Computed values

Q: What does r²SCAN+D3(BJ) give for IF5 in No. 36?
A: The computed smallest valence-to-conduction band gap at the same k-point is 5.328 eV.

Q: What does DFT-r2SCAN give for Rb2SeCl6 in No. 225?
A: The volume per atom is 28.2 A^3/atom.
As measured, Rb2SeCl6 (Fm-3m) has a volume of 27.59 Å³/atom (diffraction).

Q: What does BLYP give for Hg7S6Te in No. 166?
A: The mean density of states in a window of roughly ±0.4 eV centred on E_F is 0.417 states/eV per atom.

Q: What does DFT-PBEsol give for Al6Ge5 in No. 167?
A: The directional harmonic mean hole mass ⟨1/m_h*⟩⁻¹ is 0.291 m_0, the G_Hill is 41.90 GPa, the isotropic Young's modulus in the Voigt–Reuss–Hill (VRH) scheme is 105.4 GPa, the elastic stiffness c11 is 126.7 GPa and the elastic stiffness c12 is 43.76 GPa.

Q: What does DFT (LDA) give for Ca5PdAg4 in No. 123 (-0.5% uniaxial strain along [100])?
A: The volume per atom is 22.1 A^3/atom.

Task: estimate the r²SCAN+D3(BJ) result for Cs3RbGa4H4 in No. 6.
Answer: mean density of states in a window of roughly ±0.4 eV centred on E_F 0.241 states/eV per atom

Q: What does HLE17 give for COTe in No. 160 (at 1 GPa)?
A: The directional harmonic mean hole mass ⟨1/m_h*⟩⁻¹ is 1.751 m_0.

Task: estimate the DFT-PBEsol result for Al6Si5 in R-3c.
Answer: elastic stiffness c13 48.20 GPa, elastic stiffness c33 169.3 GPa, elastic stiffness c44 39.32 GPa, Poisson's ratio (Hill) 0.274, v_L (polycrystal) 7.593 km s⁻¹ and transverse elastic wave velocity in the polycrystal 4.237 km s⁻¹

Q: What does DFT-r2SCAN give for PdCo2Sn4 in No. 12?
A: The heat of formation is -0.09 eV/atom.

Task: estimate the DFT-r2SCAN result for In2Ga2Al3Sb7 in No. 160.
Answer: heat of formation -0.23 eV/atom

Q: What does DFT-r2SCAN give for BaMn2Si2 in No. 139 (remark: doubtful: it relaxed to a cell whose proportions differ from the given one's by over 8%)?
A: The bulk modulus is 62 GPa.

Q: What does DFT-r2SCAN give for V2CrRuN4 in No. 156?
A: The mean density of states in a window of roughly ±0.2 eV centred on E_F is 0.596 states/eV per atom.